{"compound": "monoclinic PtPdTe4", "space_group": "P21/c, No. 14", "system": "neutral V_Pd center, vs. pure elements, 24 atoms/cell", "method": "GGA-PBE", "remark": "doubtful: it includes the strain energy of another functional's geometry", "defect formation energy [eV]": 0.41}
{"compound": "monoclinic As2Se3", "space_group": "C2/m, No. 12", "system": "freestanding sheet, layer count 1", "method": "HSE06@PBE", "electron affinity (EA) [eV]": 4.12}
{"compound": "cubic Pb2NiWO6", "space_group": "Fm-3m, No. 225", "method": "HSE06", "net magnetization [μB per atom]": 0.20}
{"compound": "monoclinic Cu2SnS3(010) surface", "space_group": "Cc, No. 9", "system": "5.8 Å thick", "method": "GGA-PBE", "electron affinity (EA) [eV]": 4.83}
{"compound": "tetragonal SnO", "method": "r2SCAN+D3(BJ)", "V/N [Å³/atom]": 17.0, "experiment": "volume = 18.13 Å³/atom (296 K, diffraction)"}
{"compound": "MoWIr2O8", "space_group": "P-1", "method": "GGA-PBEsol", "density ρ [g/cm^3]": 9.941, "mean nearest-neighbour (NN) spacing [Å]": 1.962, "a [Å]": 4.630, "length of lattice vector b [Å]": 5.563, "unit-cell edge length c [Å]": 5.578, "average bond length from W to its 6 closest atoms [Å]": 1.956}
{"compound": "tetragonal NbWCr2N2(110) surface", "space_group": "P4mm, No. 99", "system": "6.4 Å thick", "method": "GGA-PBE", "remark": "doubtful", "WF [eV]": 3.97}
{"compound": "Nb2CN", "space_group": "R-3m", "system": "(11-20) surface, 7.8 Å film", "method": "PET-OMAD-S (machine-learned potential)", "surface energy [J m⁻²]": 2.88}
{"compound": "orthorhombic Hg4SeS3", "space_group": "Pmm2, No. 25", "method": "LDA", "remark": "doubtful: it includes the strain energy of another functional's geometry", "formation energy per atom [eV atom⁻¹]": -0.26}
{"compound": "MoFe2B4", "system": "(001) thin film, t ≈ 12 Å, outermost Fe atoms replaced with Os", "method": "r²SCAN", "WF [eV]": 5.23}
{"compound": "HfSn2N4", "space_group": "P21/m", "method": "GGA-PBEsol", "V/N [Å³/atom]": 16.4}
{"compound": "monoclinic Na2CoRuO4", "space_group": "C2/m, No. 12", "method": "GGA-PBEsol", "net magnetization [μB per atom]": 0.59}